DFT results

Task: estimate the vdW-DF3-opt2 result for Sr2BiSbO6 in #148.
Answer: computed E_gap 2.17 eV

Task: estimate the r2SCAN meta-GGA result for Cs3NaMoWO8 in #156.
Answer: computed E_gap 5.08 eV

Q: What does HSE06 hybrid DFT give for Ba2SrCl6 in P-62m (+3% shear strain between [1-100] and [0001])?
A: The computed E_gap is 5.59 eV.

Task: estimate the PBEsol+D3(BJ) result for Ga3Al2PAs4 in R3m.
Answer: computed E_gap 0.99 eV

Task: estimate the HSE06 hybrid DFT result for CaYSeS in #160 (+1.2% shear strain between [0001] and [1-100]).
Answer: computed E_gap 0.00 eV

Task: estimate the HSEsol+SOC result for Zr3W in #223.
Answer: computed E_gap 0.00 eV

Q: What does r2SCAN meta-GGA give for Li3Zn in #187?
A: The computed E_gap is 0.00 eV.

Task: estimate the HSE06+D3 result for indium monoselenide in #8.
Answer: computed E_gap 1.23 eV
As measured, InSe (layered bulk crystal, polytype not specified, R3m) has a band gap of 1.35 eV (optical transmission).

Task: estimate the GW (G0W0 from HSE06) result for CsCdAs in P4/nmm.
Answer: computed E_gap 0.98 eV

Task: estimate the HSE06 hybrid DFT result for zinc metastannate in #62.
Answer: computed E_gap 3.10 eV
In experiments on ZnSnO3 (phase not stated), the band gap is 3.5 eV (1e+20 carriers per cm³).

Task: estimate the HSE06 hybrid DFT result for stannite Cu2HgGeS4 in I-42m.
Answer: computed E_gap 1.19 eV
As measured, Cu2HgGeS4 (high-temperature orthorhombic, Pmn21) has a band gap of 1.6 eV.

Task: estimate the PBEsol+D3(BJ) result for sulphur trioxide in #14.
Answer: computed E_gap 5.42 eV

Q: What does AM05 give for CaZrN2 in R-3m?
A: The computed E_gap is 0.40 eV.

Task: estimate the HSE06 hybrid DFT result for SiGe in Pmma (+4.5% biaxial strain in the (010) plane, other dimensions held).
Answer: computed E_gap 0.39 eV
As measured, Si0.5Ge0.5 (alloy, amorphous) has an optical gap of 1.43 eV (film, hydrogenated a-Si,Ge:H, about 50 at.% Ge, magnetron sputtered, Tauc plot).

Task: estimate the HSE06 hybrid DFT result for CaAg2Sn2 in #69.
Answer: computed E_gap 0.00 eV

Task: estimate the GGA-PBEsol result for Ba3Lu2O7 in #139 (at 12 GPa).
Answer: computed E_gap 0.00 eV